Within r2SCAN meta-GGA, In2AlGaSe6 in P1, triclinic (pressurized to 6 GPa) is found to have a mean atomic volume of 24.0 Å³/atom.
Within N12, KLiO in Cmce, orthorhombic (shear strain of +0.75% between the [100] and [010] directions) is found to have a mean electronic dielectric constant ε∞ of 2.965 and an isotropically averaged refractive index n(λ → ∞) of 1.722.
Within r2SCAN meta-GGA, W3Si5Ge in C2, monoclinic is found to have a D_calc of 10.36 g/cm^3, a mean nearest-neighbour (NN) spacing of 2.562 angstrom, a length of lattice vector a of 4.620 angstrom, a unit-cell parameter b of 7.988 angstrom, a c-axis lattice parameter of 6.641 angstrom and a ∠(a, c) of the conventional cell of 90.30 °.
InGa2AlP4 in Amm2, orthorhombic was studied in r2SCAN+D3(BJ)-ATM, where its calculated energy gap equals 1.46 eV.
gray arsenic ([11-20] axis strained uniaxially by -1%) was studied in HSE06+D3(BJ), where its calculated energy gap equals 0.00 eV. As measured, unstrained As (grey amorphous) has a band gap of 1.2 eV (300 K).
OsPdSb in F-43m, cubic was studied in HSE06 hybrid DFT, where its calculated energy gap equals 0.00 eV.
Within HSE06 hybrid DFT, cubic BaFeO3 in Pm-3m, cubic (under biaxial strain of -1.2% in the (111) plane) is found to have a mean atomic volume of 12.0 Å³/atom. Experiment gives unstrained BaFeO3 (R3m) a volume of 13.08 Å³/atom (293 K, diffraction).
Within MACE-MPA-0 (machine-learned potential), Ga3AlAs3Sb in Amm2 (remark: without LO-TO splitting) is found to have a highest phonon wavenumber at q = 0 (without LO–TO splitting) of 316 cm^-1.
Within HSE06 hybrid DFT, Ca4Po3S in Pm-3m is found to have a calculated energy gap of 2.34 eV.
Within AK13, ScSbO4 in Cmmm, orthorhombic is found to have an electron effective mass m* of 0.45 m₀.
Within DFT (PBEsol), In2AuBi3 in Cm, monoclinic is found to have a D_calc of 10.57 g/cm^3, a mean nearest-neighbour (NN) spacing of 2.917 angstrom, a length of lattice vector a of 6.170 angstrom, a unit-cell parameter b of 5.979 angstrom, a c-axis lattice parameter of 9.292 angstrom and a ∠(a, c) of the conventional cell of 105.1 °.
sphalerite zinc selenide ([111] axis strained uniaxially by +1.5%) was studied in PBEsol+U, where its mean atomic volume equals 22.7 Å³/atom. When unstrained ZnSe (F-43m) is measured, the volume is 22.76 Å³/atom (diffraction).
Within DFT (PBEsol), Ge6SiO8 in F-43m is found to have a G_Hill of 22.63 GPa, a Hill Young's modulus EH of 57.30 GPa, a second-order elastic constant C11 of 60.25 GPa, a second-order elastic constant C12 of 31.16 GPa and a second-order elastic constant C44 of 30.43 GPa.
TlInCd2F4Cl2 in I4mm, tetragonal (pressurized to 1 GPa) was studied in r2SCAN+SOC, where its mean atomic volume equals 20.6 Å³/atom.
SrGaH5 in P21 was studied in evGW0@r2SCAN, where its calculated energy gap equals 5.14 eV.
Within PBEsol+D3(BJ), BaAg2SnO4 in I222, orthorhombic (remark: doubtful: it includes the strain energy of another functional's geometry) is found to have an E_form of -1.31 eV atom⁻¹.